Computed values

AuBa2P in R-3m, #166, (11-20) facet, 9.3-Å-thick slab
functional: HSE06
ionisation energy: 3.44 eV

sodium metagallate (NaGaO2) in I-42d, #122, (110) facet, 7.3-Å-thick slab
functional: SCAN
ionisation energy: 5.96 eV

aluminium tetraoxycarbide (Al4CO4) in Cmc21, #36, (010) facet, 8.6-Å-thick slab
functional: HSE06@PBE
ionisation energy: 6.79 eV

wurtzite cadmium monoxide, (11-20) facet, 7.2-Å-thick slab
functional: PBEsol+D3
ionisation energy: 6.01 eV

AgOF in C2/m, #12, (010) facet, 4.8-Å-thick slab
functional: HSE06
ionisation energy: 6.36 eV

ZrSnS2Se2 in Pmn21, sheet, 2 layers
functional: MS-B86bl
remark: doubtful
ionisation energy: 6.18 eV

CdPb5S6 in P-3m1, #164, (10-10) facet, 7.1-Å-thick slab
functional: HSE06
ionisation energy: 5.44 eV

AuKSe in Cmcm, #63, (010) facet, 16.3-Å-thick slab
functional: PBEsol
ionisation energy: 4.43 eV

Zn2TaN3 in Cmc21, (100) surface, 9.7 Å film
functional: r2SCAN
ionisation energy: 5.81 eV

ordered GaTe0.5S0.5, isolated sheet
functional: PBEsol
ionisation energy: 5.51 eV

AuAgK2S2 in C2/m, #12, (010) facet, 12.6-Å-thick slab
functional: TM
ionisation energy: 4.63 eV

HgCdMg2Se4 in Cm, #8, (010) facet, 10.7-Å-thick slab
functional: HISS+SOC
ionisation energy: 6.63 eV

SnZrS4 in Pmc21, #26, isolated sheet, 1-layer
functional: HSE06+D3
ionisation energy: 7.26 eV

ZrHf4S8Te2 in C2/m, #12, isolated sheet, 1-layer
functional: BEEF-vdW
ionisation energy: 5.37 eV

NbRuO4 in I41md, #109, (110) facet, 4.8-Å-thick slab
functional: r2SCAN
ionisation energy: 6.77 eV

calcium metastannate (CaSnO3) in R-3, #148, (11-20) facet, 5.5-Å-thick slab
functional: r2SCAN+rVV10
ionisation energy: 6.30 eV
experimental value: CaSnO3 (Pnma): ionisation energy 8.305 eV (film, 12 nm, in situ UPS)

Cu2HgGeSTe3 in Cm, (010) surface, 8.5 Å film
functional: SCAN+rVV10
ionisation energy: 5.24 eV

PtMn3S8 in R-3m, #166, isolated sheet, 1-layer
functional: HSE06
ionisation energy: 6.23 eV

Bi2S2Te in R-3m, #166, isolated sheet, 3L
functional: PBEsol+D3(BJ)
ionisation energy: 6.17 eV

NbYN2 in Pnma, #62, (100) facet, 8.4-Å-thick slab
functional: HSE06
remark: doubtful: this k-mesh is coarse for a metal
ionisation energy: 3.99 eV

AlMg2NaSe4 in I-42m, #121, (100) facet, 9.4-Å-thick slab
functional: r2SCAN
ionisation energy: 5.81 eV

Al3PAs2 in Imm2, #44, (010) facet, 11.9-Å-thick slab
functional: LDA
ionisation energy: 5.60 eV

ZnTlCl3 in C2/m, #12, (001) facet, 19.4-Å-thick slab
functional: HSE12
remark: doubtful: the cell may not be fully relaxed
ionisation energy: 8.04 eV

Bi2S2Se in Immm, #71, (010) facet, 5.5-Å-thick slab
functional: LDA
ionisation energy: 5.55 eV